Computed values

1. Be2SbTaAs4 (Pmm2, No. 25): MACE-MPA-0 (machine-learned potential) incompressibility 79 GPa
2. delafossite CuAlO2 (R-3m, No. 166): PBEsol+D3 incompressibility 182 GPa; vs experiment: bulk modulus 200 GPa (high-pressure X-ray diffraction)
3. Au10SnBi (C2, No. 5): MACE-MPA-0 (machine-learned potential) incompressibility 103 GPa
4. CrMn2AlN (P4/mmm, No. 123): PET-OMat-S (machine-learned potential) incompressibility 172 GPa